Computed values

[HISS] triclinic MgBi2F12 in No. 2: calculated widest gap near the Fermi level = 5.752 eV, calculated gap between filled and empty levels = 5.582 eV
[RS-DDH] MgAl2TiO6 in R3, H substituting for O (site 1 of 2), 1 in 24: calculated widest gap near the Fermi level = 3.074 eV, calculated gap between filled and empty levels = 3.018 eV, net spin moment of the cell = 1 μB, largest spin moment on one atom = 0.726 μB
[ωB97X] tetragonal bismuth oxytelluride in No. 139, In atom occupying a Bi lattice site, doped with 10% indium: calculated widest gap near the Fermi level = 4.162 eV, calculated gap between filled and empty levels = 4.162 eV
[HISS] gamma-Sr2GeSe4, As atom occupying a Se lattice site (3-fold site), 1 of 16 replaced: calculated widest gap near the Fermi level = 1.552 eV, calculated gap between filled and empty levels = 1.552 eV, net spin moment of the cell = 1 μB, largest spin moment on one atom = 0.415 μB; vs observed: undoped Sr2GeSe4 (Ama2): band gap = 2.0 eV (optical)
[DFT-HSE06] cubic Sr6ZrO8 in No. 225, S atom occupying an O lattice site (6-fold site), doped with 12.5% sulfur: calculated widest gap near the Fermi level = 4.819 eV, calculated gap between filled and empty levels = 4.819 eV
[DFT-HSE06] monoclinic Ga7P6As in No. 8, Ge atom occupying a P lattice site (site 4 of 6), 1 of 12 replaced: calculated widest gap near the Fermi level = 1.665 eV, calculated gap between filled and empty levels = 0.000 eV
[HISS] Zn2Si33C35 in P1, middle pair: calculated widest gap near the Fermi level = 2.015 eV, calculated gap between filled and empty levels = 0.351 eV, net spin moment of the cell = 4 μB, largest spin moment on one atom = 0.395 μB
[CAM-B3LYP] rhombohedral ordered Rb0.5K0.5PbI3 in No. 146: calculated widest gap near the Fermi level = 5.151 eV, calculated gap between filled and empty levels = 5.151 eV
[DFT-r2SCAN] orthorhombic Cs2ZnS2 in No. 72, neutral vacancy on the Cs sublattice, supercell of 30 atoms: calculated widest gap near the Fermi level = 3.014 eV, calculated gap between filled and empty levels = 0.050 eV
[PBE0] AgTaO3 in R-3c, neutral Ag vacancy, 40-atom cell (remark: doubtful: the k-mesh, or the interpolation on it, may be too coarse): calculated widest gap near the Fermi level = 3.381 eV
[DFT-HSE06] TiS3 in P21/m, Li substituting for Ti, 1 in 8: calculated widest gap near the Fermi level = 0.526 eV, calculated gap between filled and empty levels = 0.000 eV; vs observed: undoped TiS3 (P21/m): band gap = 1.0 eV
[DFT-HSE06] monoclinic Pd3Zn2O8 in No. 12, neutral Zn on the Pd site (site 1 of 2), supercell of 26 atoms: calculated widest gap near the Fermi level = 1.257 eV, calculated gap between filled and empty levels = 0.319 eV, net spin moment of the cell = 2 μB, largest spin moment on one atom = 0.593 μB
[DFT-HSE06] monoclinic copper(II) metasilicate in No. 11 (remark: not the ground state; doubtful): calculated widest gap near the Fermi level = 3.850 eV; vs observed: CuSiO3 (dehydrated dioptase, R-3): band gap = 3.52 eV (powder, 300 K, UV-VIS reflectance)
[HSE12] tetragonal Ac3O4I in No. 123: calculated widest gap near the Fermi level = 4.358 eV, calculated gap between filled and empty levels = 4.358 eV
[DFT-HSE06] orthorhombic calcium titanium trioxide, Y atom occupying a Ca lattice site, 1 of 8 replaced: calculated widest gap near the Fermi level = 4.016 eV, calculated gap between filled and empty levels = 0.000 eV; vs observed: CaTiO3 (Pnma): band gap = 3.4 eV (n-type)
[DFT-PBEsol] WSTe, neutral Te-on-W antisite (12-fold site) in a sheet, 36-atom cell (remark: doubtful: the cell isn't fully relaxed): calculated widest gap near the Fermi level = 0.543 eV, calculated gap between filled and empty levels = 0.078 eV
[HSE03] trigonal SrRuCoO6 in No. 149: calculated widest gap near the Fermi level = 0.676 eV, calculated gap between filled and empty levels = 0.676 eV, largest spin moment on one atom = 0.809 μB
[RS-DDH] rhombohedral Ba3Y4O9 in No. 146: calculated widest gap near the Fermi level = 5.691 eV, calculated gap between filled and empty levels = 5.691 eV; vs observed: band gap = 5.59 eV (powder, diffuse reflectance)
[HSE06+D3] Al2S2ClBr in Cm: calculated widest gap near the Fermi level = 4.442 eV, calculated gap between filled and empty levels = 4.442 eV
[r2SCAN50] hexagonal caesium auride oxide in No. 194, N atom occupying an O lattice site, 1 of 6 replaced: calculated widest gap near the Fermi level = 3.482 eV, calculated gap between filled and empty levels = 3.482 eV, net spin moment of the cell = 1 μB, largest spin moment on one atom = 0.673 μB
[DFT-HSE06] triclinic TaV2MoO6 in No. 1, F atom occupying an O lattice site (site 2 of 2), 1 of 18 replaced (remark: doubtful): calculated widest gap near the Fermi level = 1.204 eV, calculated gap between filled and empty levels = 1.204 eV, net spin moment of the cell = 8 μB, largest spin moment on one atom = 2.483 μB
[DFT-HSE06] monoclinic sodium orthothioborate in No. 15, neutral interstitial F atom, supercell of 28 atoms (remark: doubtful: the moment doesn't fit the electron count, so bands are partly filled on this k-mesh): calculated widest gap near the Fermi level = 3.142 eV, calculated gap between filled and empty levels = 0.000 eV, net spin moment of the cell = 0.550 μB, largest spin moment on one atom = 0.181 μB
[TPSSh] monoclinic Mg2CdSe3 in No. 9, As atom occupying a Se lattice site (site 2 of 3), 1 of 18 replaced: calculated widest gap near the Fermi level = 1.378 eV, calculated gap between filled and empty levels = 0.913 eV, net spin moment of the cell = 1 μB, largest spin moment on one atom = 0.312 μB
[PBE0] trigonal FrMnO6At in No. 149, neutral Mn interstitial, supercell of 27 atoms (remark: not the ground state): calculated widest gap near the Fermi level = 1.219 eV, calculated gap between filled and empty levels = 1.219 eV, net spin moment of the cell = 12 μB, largest spin moment on one atom = 4.808 μB
[DFT-HSE06] Na2CdSnCl6 in R3, I substituting for Cl (site 1 of 2), 1 in 24: calculated widest gap near the Fermi level = 3.587 eV, calculated gap between filled and empty levels = 3.587 eV
[DSH] TiO2-II in Pbcn, Mn substituting for Ti, 1 in 8: calculated widest gap near the Fermi level = 3.512 eV, calculated gap between filled and empty levels = 3.512 eV, net spin moment of the cell = 3 μB, largest spin moment on one atom = 2.967 μB; vs observed: TiO2 (Pbcn): band gap = 3.18 eV (powder, nanostructure, valence-loss EELS and UV-VIS diffuse reflectance)
[revM06] monoclinic YScTl2Te4 in No. 10: calculated widest gap near the Fermi level = 2.248 eV, calculated gap between filled and empty levels = 2.248 eV
[DFT-HSE06] Cs4In2SeCl9 in Cm, close pair: calculated widest gap near the Fermi level = 2.495 eV, calculated gap between filled and empty levels = 2.495 eV
[HSE06+D3(BJ)] monoclinic ordered InTe0.375Se0.375S0.25 in No. 6: calculated widest gap near the Fermi level = 1.140 eV, calculated gap between filled and empty levels = 1.140 eV
[HSE12s] hexagonal KZnSb in No. 187, Al atom occupying a Zn lattice site, 1 of 8 replaced: calculated widest gap near the Fermi level = 0.795 eV, calculated gap between filled and empty levels = 0.000 eV
[DFT-HSE06] tetragonal Ga2AlBN4 in No. 111, Ge atom occupying a B lattice site, 1 of 4 replaced (remark: doubtful: the cell isn't fully relaxed): calculated widest gap near the Fermi level = 3.795 eV, calculated gap between filled and empty levels = 0.000 eV
[PBE0-1/3] tetragonal ordered InP0.25As0.5Sb0.25 in No. 111, neutral Sb on the P site, supercell of 32 atoms: calculated widest gap near the Fermi level = 1.402 eV, calculated gap between filled and empty levels = 1.402 eV